Calculated properties

MACE-MPA-0 (machine-learned potential) predicts that KInClBr [P4mm] (remark: without LO-TO splitting) has a highest-frequency Γ mode without LO–TO splitting of 127 1/cm.
PBE0@PBE gives Ge3Si3N8 [Pm] a theoretical lowest direct bandgap of 5.664 eV.
r2SCAN meta-GGA gives CrTi5ZrN7 [I4mm] (+3.6% shear strain between [001] and [100]) a DOS within ~0.4 eV of EF of 0.394 states/eV per atom, a spin polarization near the Fermi level of 1.18 % and a largest atomic spin magnetic moment of 2.247 μ_B.
PET-OMAD-S (machine-learned potential) predicts that Pb₂HfSnO₆ [P4mm] (+1% biaxial strain in (001), no Poisson relaxation) has an E_strained − E_unstrained of 2.734 meV/atom and a mean biaxial stress (tension positive) of 3.075 GPa.
TPSS gives ZnCo₃C [Pm3̄m] a magnetization M of 0.22 μB/atom.
r2SCAN meta-GGA predicts that Mg₆ZnS₇ [R3̄m] (-2.25% biaxial strain in (0001), no Poisson relaxation) has a theoretical lowest direct bandgap of 2.848 eV.
DFT (PBEsol) gives PtPdSi2 [Pmc21] (-2% uniaxial strain along [001]) a theoretical band gap Eg of 0.00 eV.
r2SCAN meta-GGA gives Ag₃In [P3̄m1] (+1.2% (0001) biaxial strain) a relative change in the (0001) interplanar spacing of -0.952 %.
PW91 gives Ni₃Cu₃Sn₂ [R3m] a theoretical band gap Eg of 0.00 eV.
DFT-LDA predicts that a sheet of Ti4S4Te3Se has a cell parameter a of 6.880 Å, an average distance from each atom to its closest neighbor of 2.470 Å and a thickness between the outermost atoms of 3.182 Å.
When FeB (Pnma) is measured, the ordered moment is 1.1 μB (for Fe, 4 K, magnetisation). DFT (PBE) gives beta-FeB [Pnma] a DOS within ~0.2 eV of EF of 0.785 states/eV per atom, a spin polarization near the Fermi level of -73.24 % and a largest atomic spin magnetic moment of 1.192 μ_B.
In experiments on HgTe (zincblende, F-43m), the bulk modulus is 42.3 GPa. SevenNet-l3i5 (machine-learned potential) gives wurtzite HgTe a bulk modulus K of 33 GPa.
DFT (PBE) predicts that TiWO₅ [I4mm] (fixed SnWO₅ cell) (remark: doubtful) has an electron effective mass m* of 0.41 m_e.
Experimentally, GaN (P63mc) has a band gap of 3.44 eV (wurtzite, 300 K). HSE06+D3(BJ) gives wurtzite GaN a theoretical lowest direct bandgap of 3.243 eV.
DFT (PBEsol) gives Al2NP [Cm] (remark: doubtful) a static relative permittivity of 13.1.
DFT (PBEsol) predicts that TiSnO₄ [Pnc2] (uniaxially strained by -1.6% along [010]) has an average volume per atom of 11.2 A^3/atom.